Computed values

Formula  Symmetry  Functional  Remark  Elastic tensor component C44 [GPa]  Poisson's ratio (Voigt–Reuss–Hill average)  Aggregate compressional wave velocity V_P [km s⁻¹]  Polycrystalline shear wave velocity [km s⁻¹]  Debye temperature from elastic wave velocities [K]  observed
FeAuZn  P4/nmm  SevenNet-l3i5 (machine-learned potential)  doubtful: it relaxed to a cell whose proportions differ from the given one's by over 8%  18.06  0.425  3.490  1.262  175.5  -
MgAg₃Zn₃  P6₃/m  PET-MAD-S 1.6 (machine-learned potential)  -  28.07  0.350  3.867  1.856  246.8  -
wurtzite cadmium telluride  P6₃mc  PBEsol  -  11.83  0.351  3.223  1.543  159.1  CdTe (F-43m): Debye temperature 158 K (from elastic constants, from measured elastic constants); CdTe (zincblende, F-43m): Poisson's ratio 0.41, longitudinal speed of sound 3.4 km/s (300 K), transverse speed of sound 1.7 km/s (300 K)
IrIn₂  Fm3̄m  PBEsol  -  35.90  0.369  3.889  1.774  215.5  -